Calculated properties

Compound; Space group; System; Method; Remark; Result; observed
Zr₄Ru; P-1, #2; -; BEEF-vdW; -; mean atomic volume 20.9 Å³/atom; -
Hf4SiN2; Cmcm; In substituting for Si, 1 in 4; DFT-LDA; doubtful: it includes the strain energy of another functional's geometry; substitution energy E_sub 1.88 eV; -
Sc₄Rh₇Ge₆; Im-3m, #229; hafnium-for-scandium substitution, 1 in 8; r²SCAN; -; D(E) averaged from about 0.4 eV below to about 0.4 eV above E_F 0.399 states/eV per atom; -
Cs₃BP₂; C2/c, #15; -; GGA-PBEsol; -; mean atomic volume 35.3 Å³/atom; volume = 36.78 Å³/atom (diffraction)
Fe₁₂GaSn; P2/m, #10; -; PET-OMat-S (machine-learned potential); -; ΔH_f -0.01 eV/atom; -
PbClI; P4/nmm; (100) surface, 7.1 Å film; GGA-PBEsol; -; ionization potential (IP) 6.53 eV; -
Zn8STe7; R3m; neutral Zn vacancy (site 8 of 8), 48-atom cell; r²SCAN; -; "mean radial displacement of the defect's first coordination shell (positive outward) -0.167 Å; largest atomic shift in the host crystal 0.170 Å"; -
Bi₂SbGaTe₆; -; free-standing 2D crystal; r²SCAN; -; calculated energy of the lowest unoccupied state relative to the highest occupied state 0.354 eV; -